DFT results

r2SCAN+D4 predicts that O6 Te1 W1 (#148) has a formation energy of -1.64 eV/atom. DD-r2SCANH gives H2 Mg1 O4 Si1 (#14) a theoretical band gap Eg of 9.24 eV. DFT-r2SCAN predicts that As2 Li3 Mn3 Si1 (#189) has a formation energy of -0.36 eV/atom. r2SCAN+U predicts that B2 Ni1 O6 Sn1 (#148) has a D_calc of 5.17 g/cc and an energy relative to the most stable decomposition products of -30 meV atom⁻¹. r2SCAN+rVV10 gives C1 Cl2 Gd4 N2 (#164) a volume of 19.0 Å³/atom. DFT-HSE06 predicts that B1 Ba1 Hg1 O3 (#12) has a theoretical band gap Eg of 3.55 eV. DFT-HSE06 gives Cs2WO4 (C2/m) a theoretical minimum direct band gap of 6.37 eV. DFT-r2SCAN predicts that perovskite KCuF3 (#140) has a net magnetic moment μ of 0.00 μB/atom. r2SCAN+rVV10 predicts that As1 Ba1 F1 Zn1 (#129) has a net magnetic moment μ of 0.00 μB/atom. r2SCAN+rVV10 predicts that B4 Ba3 Cl2 O8 (#13) has a D_calc of 3.65 g/cc, an energy relative to the most stable decomposition products of 79 meV atom⁻¹ and a cohesive energy of 6.26 eV/atom. DFT-r2SCAN predicts that monoclinic WO2 has a volume of 11.1 Å³/atom. As measured, it has a volume of 11.09 Å³/atom (diffraction). DFT-r2SCAN predicts that Ge6 Ti1 V6 (#191) has a formation energy of -0.41 eV/atom. DFT-HSE06 gives Ba2 Ge1 Se4 (#11) a theoretical minimum direct band gap of 2.35 eV. DFT-PBE predicts that B1 Mn1 O4 (#82) has a maximum atomic magnetic moment μ_max of 1.44 μB, a Js of 0.31 T and an E(lowest non-FM order) − E(FM) of 0.0 meV per magnetic atom. DFT-r2SCAN predicts that Cu5 Li2 Ni1 (#22) has a D_calc of 7.04 g/cc, an energy relative to the most stable decomposition products of 15 meV atom⁻¹, a cohesive energy of 3.40 eV/atom and a N(EF) of 0.30 per eV per atom. DFT-r2SCAN gives O2 Pb1 (#141) a volume of 16.0 Å³/atom. Experimentally, O2 Pb1 (P42/mnm) has a volume of 13.88 Å³/atom (diffraction). DFT-r2SCAN predicts that ordered Ga0.5Al0.5BO3 (#15) has a theoretical band gap Eg of 5.69 eV. DFT-HSE06 predicts that Lu2 O3 (#167) has a theoretical band gap Eg of 5.86 eV. Experiment gives Lu2 O3 (cubic, Ia-3) a band gap of 5.8 eV. r2SCAN+rVV10 gives Ir1 Si1 V1 (#216) a D_calc of 9.72 g/cc and a cohesive energy of 6.49 eV/atom. DFT-r2SCAN gives ReNF (Pca21) (no spin) a formation energy of -0.85 eV/atom. DFT-PBEsol predicts that Cr1 Li2 O4 (#122) has a volume of 11.6 Å³/atom. In experiments on Cr1 Li2 O4 (R-3), the volume is 12.68 Å³/atom (diffraction). DFT-r2SCAN predicts that BiReO4 (Cmcm) has a K0 of 148 GPa. HSEsol gives cubic Cs2TiI6 a theoretical minimum direct band gap of 1.81 eV, a theoretical band gap in the presence of spin-orbit coupling of 1.61 eV, a D_calc of 4.82 g/cc and an energy relative to the most stable decomposition products of -53 meV atom⁻¹. In the lab, it shows an optical gap of 1.02 eV (powder, indirect optical onset). r2SCAN+U predicts that Bi1 Fe2 Gd1 O6 (#26) has a theoretical band gap Eg of 2.58 eV. Experiment gives Bi1 Fe2 Gd1 O6 (alloy, Pnma) a band gap of 1.8 eV (UV-vis absorption).